Simulation summary

| crystal | space group | system | measured | theory | remark | result |
|---|---|---|---|---|---|---|
| ordered AlP<sub>0.5</sub>Sb<sub>0.5</sub> | P4/mmm | - | - | MS2 | - | density of states within about 0.2 eV of the Fermi level 0.496 states/eV per atom; mean Fermi velocity 5.801 10⁵ m/s |
| GaAlAsSb | Pmm2 | on the lattice of GaAlPSb | - | DFT-r2SCAN | without LO-TO splitting | top optical phonon 370 cm⁻¹ |
| BiSbSe<sub>2</sub>Te | - | 2D slab, +2.25% biaxial strain in its plane | - | HSE06@PBE | - | calculated band gap 1.21 eV |
| BiSbTe<sub>3</sub> | - | 2D slab, +1.6% biaxial strain in its plane | - | HSE06@PBE | - | ionization potential 5.38 eV |
| LuFeO3 | P63cm | -1.6% uniaxial strain along [0001] | - | CHGNet 0.3.0 (machine-learned potential) | - | energy relative to the unstrained cell 1.848 meV/atom; uniaxial stress, positive in tension -2.822 GPa |
| GaAl3O6 | R-3 | R-3 order with 12% unlike pairs | - | DFT-r2SCAN | doubtful: it includes the strain energy of another functional's geometry | energy of formation -3.05 eV per atom |
| LaYAl2O6 | R32 | -1% biaxial strain in the (0001) plane | - | DFT-PBE | - | energy relative to the unstrained cell 3.252 meV/atom; mean in-plane stress, positive in tension -4.584 GPa |
| HfTiGe2 | Cmmm | - | - | DFT-PBE | - | energy of formation -0.45 eV per atom |
| W5Ge3 | I4/mcm | - | a = 6.25, c = 11.72 Å (D8l Cr5B3-type, high-pressure synthesised phase) | DFT-PBE | - | density 15.29 g/cm³; mean distance to the nearest neighbour 2.581 Å; lattice constant a 9.876 Å; lattice constant c 5.064 Å; mean distance from the W site to its first shell of neighbours 2.797 Å |
| MoFeNi | P3m1 | - | - | DFT-PBEsol | doubtful | net moment 0.83 μB per atom |
| Cu (copper) | - | - | density 8.933 g/cm³ (polycrystal, drawn wire), a = 3.615 Å (polycrystal, electropolished, commercial-purity copper M1, X-ray diffraction) | DFT-PBEsol | - | density 9.289 g/cm³; mean distance to the nearest neighbour 2.523 Å; lattice constant a 3.568 Å; mean distance from the Cu site to its 12 nearest neighbours 2.523 Å |
| FeNi<sub>3</sub>Zr<sub>2</sub> | R-3m | - | - | DFT-PBEsol | - | density 8.505 g/cm³; mean distance to the nearest neighbour 2.561 Å; lattice constant a 4.842 Å; lattice constant c 11.95 Å; mean distance from the Ni site to its 12 nearest neighbours 2.638 Å |
| Ag<sub>3</sub>Ga<sub>5</sub> | Amm2 | - | - | DFT-PBE | doubtful | density of states within about 0.2 eV of the Fermi level 0.303 states/eV per atom |
| InN<sub>4</sub>ScY<sub>2</sub> | Cm | - | - | DFT-PBEsol | - | hole mass (harmonic mean over directions) 0.567 m_e; shear modulus (Hill average) 103.8 GPa; Young's modulus (Hill average) 260.0 GPa; Poisson's ratio (Hill average) 0.252; longitudinal speed of sound in a polycrystal 7.095 km/s |
| Al<sub>3</sub>As<sub>7</sub>Ga<sub>4</sub> | Cm | Cm order with 43% unlike pairs | - | MACE-MPA-0 (machine-learned potential) | - | energy of formation -0.41 eV per atom |
| titanium dioxide(B) | - | - | TiO2 (P42/mnm): volume 10.41 Å³/atom (diffraction) | DFT-PBE | - | volume 12.2 Å³ per atom |
| NbNiSi | F-43m | - | - | DFT-PBEsol | - | volume 14.8 Å³ per atom |
| Pb4S3Se | R-3m | -1.6% uniaxial strain along [0001] | - | DFT (LDA) | - | volume 25.0 Å³ per atom |
| Al<sub>2</sub>As<sub>2</sub>BiIn | P3m1 | - | - | PET-OMAD-S (machine-learned potential) | - | shear modulus (Hill average) 19.56 GPa; Young's modulus (Hill average) 52.12 GPa; elastic constant C11 75.76 GPa; elastic constant C12 39.52 GPa; elastic constant C13 34.13 GPa; elastic constant C33 101.8 GPa |
| O<sub>6</sub>Sb<sub>2</sub>Sn | R3 | R3 order with 45% unlike pairs | - | SevenNet-0 (machine-learned potential) | - | energy relative to the R3 order with 50% unlike pairs -9.040 meV/atom |
| rutile vanadium dioxide | - | -1% uniaxial strain along [001] | - | PW91 | - | net moment 0.33 μB per atom |
| CoAg3 | Pmmm | - | - | DFT-PBE | - | lowest optical phonon at the zone centre (negative if imaginary) 76.97 cm⁻¹ |
| MoSSe | - | sheet | - | DFT-PBEsol | - | mean in-plane Young's modulus of the sheet 123.2 N/m |
| CoF3 | R-3c | - | - | LDA+U | - | net moment 1.00 μB per atom |